First-principles data

## InGaAl8As4Sb6 (space group Pm)
r2SCAN meta-GGA results
lattice constant a: 7.360 Å
cell length b: 4.260 Å
c-axis length: 17.54 Å
mass density: 4.362 g/cm³
mean NN distance: 2.551 Å
∠(a, c) of the conventional cell: 97.98 degrees

## Ba2SrY3Ag3Sn3 (space group Imm2), under biaxial strain of +1% in the (100) plane
r2SCAN meta-GGA results
lattice constant a: 5.447 Å
cell length b: 16.73 Å
c-axis length: 7.857 Å
mass density: 6.071 g/cm³
mean NN distance: 3.299 Å
minimum first-shell coordination distance d_min of Sr: 3.226 Å

## Hf5Zn3 (space group P4/mmm), -3% biaxial strain in the (001) plane
r2SCAN meta-GGA results
lattice constant a: 3.132 Å
c-axis length: 15.22 Å
mass density: 12.11 g/cm³
mean NN distance: 2.874 Å
minimum first-shell coordination distance d_min of Zn: 2.846 Å
longest Zn bond length in the first coordination shell: 3.132 Å

## MoWCoNi2Si4 (space group C2), 4 GPa
r2SCAN meta-GGA results
lattice constant a: 6.644 Å
cell length b: 12.08 Å
c-axis length: 6.647 Å
mass density: 7.701 g/cm³
mean NN distance: 2.315 Å
minimum first-shell coordination distance d_min of Co: 2.266 Å

## ScPdSn (space group P-62m), uniaxially strained by -1% along [0001]
r2SCAN meta-GGA results
lattice constant a: 7.541 Å
c-axis length: 3.553 Å
mass density: 7.691 g/cm³
mean NN distance: 2.804 Å
minimum first-shell coordination distance d_min of Pd: 2.736 Å
longest Pd bond length in the first coordination shell: 2.947 Å
experiment: unstrained ScPdSn (Fe2P type, P-62m): a = 7.471, c = 3.62 Å

## TeSe3O (space group P1)
DFT (PBEsol) results
lattice constant a: 4.059 Å
cell length b: 6.240 Å
c-axis length: 9.762 Å
mass density: 5.285 g/cm³
mean NN distance: 2.246 Å
minimum first-shell coordination distance d_min of O: 1.991 Å

## ordered Cd0.875Zn0.125Se0.125Te0.875 (space group R3m), under biaxial strain of -2% in the (0001) plane
r2SCAN meta-GGA results
lattice constant a: 4.468 Å
c-axis length: 91.00 Å
mass density: 5.778 g/cm³
mean NN distance: 2.748 Å
minimum first-shell coordination distance d_min of Zn: 2.645 Å
longest Zn bond length in the first coordination shell: 2.703 Å

## fct CoPt, under biaxial strain of +3% in the (001) plane
DFT (PBEsol) results
lattice constant a: 2.736 Å
c-axis length: 3.537 Å
mass density: 15.93 g/cm³
mean NN distance: 2.621 Å
minimum first-shell coordination distance d_min of Pt: 2.621 Å
longest Pt bond length in the first coordination shell: 2.736 Å
experiment: unstrained CoPt (P4/mmm): a = 2.691, c = 3.684 Å (diffraction); unstrained CoPt (phase not stated): density = 15.7 g/cm³ (X-ray density)

## CoPt6Fe5 (space group Cmmm), 7.5 GPa
DFT (PBEsol) results
lattice constant a: 3.757 Å
cell length b: 11.27 Å
c-axis length: 7.341 Å
mass density: 16.12 g/cm³
mean NN distance: 2.613 Å
minimum first-shell coordination distance d_min of Co: 2.614 Å

## SrMnBi2 (space group I-4m2), at 1.5 GPa
DFT (PBEsol) results
lattice constant a: 4.467 Å
c-axis length: 21.92 Å
mass density: 8.510 g/cm³
mean NN distance: 3.018 Å

## Y3NbO7 (space group Cmcm)
HSE06 hybrid DFT results
lattice constant a: 10.51 Å
cell length b: 7.299 Å
c-axis length: 7.449 Å
mass density: 5.483 g/cm³
mean NN distance: 2.078 Å
minimum first-shell coordination distance d_min of Nb: 1.945 Å

## ordered Cu2ZrTe2.5S0.5 (space group Cm), under biaxial strain of +1.5% in the (001) plane
HSE06 hybrid DFT results
lattice constant a: 20.36 Å
cell length b: 4.118 Å
c-axis length: 7.237 Å
mass density: 6.122 g/cm³
mean NN distance: 2.556 Å
minimum first-shell coordination distance d_min of S: 2.290 Å

## wolframite-type gallium tantalate, under biaxial strain of +2% in the (010) plane
HSE06 hybrid DFT results
lattice constant a: 4.688 Å
cell length b: 5.475 Å
c-axis length: 5.063 Å
mass density: 8.042 g/cm³
mean NN distance: 1.943 Å
minimum first-shell coordination distance d_min of O: 1.907 Å
experiment: GaTaO4 (P2/c): a = 4.594, b = 5.572, c = 4.968 Å (powder XRD, on the paper's own axes)

## AlBPSb (space group Pm), under biaxial strain of -2% in the (001) plane
r2SCAN meta-GGA results
lattice constant a: 6.078 Å
cell length b: 3.648 Å
c-axis length: 6.793 Å
mass density: 4.202 g/cm³
mean NN distance: 2.159 Å
minimum first-shell coordination distance d_min of B: 1.958 Å

## Ag12In3Bi (space group Im-3m)
r2SCAN meta-GGA results
lattice constant a: 8.461 Å
mass density: 10.13 g/cm³
mean NN distance: 2.947 Å
minimum first-shell coordination distance d_min of In: 2.940 Å
longest In bond length in the first coordination shell: 2.992 Å

## MoIrNi (space group P21/m), -1.5% biaxial strain in the (001) plane
r2SCAN meta-GGA results
lattice constant a: 4.542 Å
cell length b: 4.247 Å
c-axis length: 4.683 Å
mass density: 14.55 g/cm³
mean NN distance: 2.566 Å
minimum first-shell coordination distance d_min of Ni: 2.559 Å